Calculated properties

LaPtI (space group P-3m1), two-dimensional structure, 1 layer by r²SCAN+D3(BJ) => electron affinity 3.94 eV
ordered Ga₀.₈₇₅Al₀.₁₂₅As₀.₁₂₅Sb₀.₈₇₅ (space group R3m), neutral Al-on-Sb antisite (site 7 of 7), 48-atom cell by HSE06 => calculated gap between filled and empty levels 0.000 eV
BaSr3Pd2Ag6Ga8 (space group Fmm2) by PET-MAD-S 1.6 (machine-learned potential) (remark: doubtful: the cell and its end members may not have kept one structure) => energy of mixing from Ba2PdAg3Ga4 and Sr2PdAg3Ga4 in the P-4m2 structure 0.998 meV/atom
double perovskite La₂NiTiO₆ by r2SCAN => largest spin moment on one atom 1.663 μB [experiment: ordered moment 2.05 μB (for Ni, 1.5 K, neutron powder diffraction)]
magnesium cyanamide (space group I-42d) by HSE06 => lattice constant a 9.038 Å, lattice constant c 5.505 Å
Sc₂BiSe (space group C2/m) by r2SCAN => calculated band gap 0.00 eV
La2CuZnSi2 (space group P-6m2) by optPBE-vdW (remark: doubtful: it includes the strain energy of another functional's geometry) => energy of formation -0.62 eV per atom
Ti2Rh4Ni2B (space group I4/mmm), V substituting for Ti, 1 in 8 by rev-vdW-DF2 => density of states within about 0.4 eV of the Fermi level 0.597 states/eV per atom
HgZn3Te4 (space group Pmm2) by PBEsol => lattice constant a 4.356 Å, lattice constant b 8.727 Å, lattice constant c 6.170 Å, density 6.423 g/cm³, mean distance to the nearest neighbour 2.647 Å, mean distance from Zn to its 4 nearest neighbours 2.632 Å
KAgF₅ (space group C2/m) by PBEsol => energy of formation -1.54 eV per atom
Nb₃MoS₇Se (space group R3m), neutral S monovacancy (site 1 of 7), 36-atom cell by HSE06 => density of states within about 0.4 eV of the Fermi level 0.517 states/eV per atom
HfZr4Co5 (space group P4/mmm), Sc substituting for Zr (site 1 of 2), 1 in 16 by r2SCAN => density of states within about 0.4 eV of the Fermi level 0.540 states/eV per atom, spin polarisation near the Fermi level 58.62 %